With HSE, we obtain for Pd2P3S [C2/c] a theoretical band gap of 1.48 eV.
Calculations on PbZr2O2 [I4/mmm, No. 139] with isotropic Eliashberg theory in r2SCAN yield a superconducting temperature by isotropic Eliashberg theory of 2.8 K.
With r²SCAN, we obtain for BaAg8 [Cmmm, No. 65] a density of 8.54 g/cm³, an energy above competing phases of 120 meV/atom, a cohesive energy of 2.77 eV/atom and a states at Fermi level of 0.35 per eV per atom.
Calculations on Ti4MoN2 [I4/mmm, No. 139] with r²SCAN yield a density of 5.99 g/cm³, an energy above competing phases of 65 meV/atom, a cohesive energy of 6.04 eV/atom and a states at Fermi level of 0.73 per eV per atom.
With r²SCAN, we obtain for Be5PtTe6 [P4_2/mmc, No. 131] a density of 5.99 g/cm³, an energy above competing phases of 47 meV/atom and a cohesive energy of 3.62 eV/atom.
Calculations on TmBiO3 [R-3] with the Hubbard-I limit (on PBEsol, with multiplets scaled to measurement) yield a f ion's valence in the Hubbard-I limit of 3 and an energy to bring an electron from the filled bands into the f shell, in the Hubbard-I limit of 4.8 eV.
With r2SCAN+DMFT at 600 K, we obtain for CoN [F-43m, No. 216] a resistivity's change with a tenth of the assumed scattering rate of 80 %.
With r²SCAN, we obtain for the (01-18) surface plane of Ru3OsSi4 [R-3m, No. 166] a work function of 5.00 eV.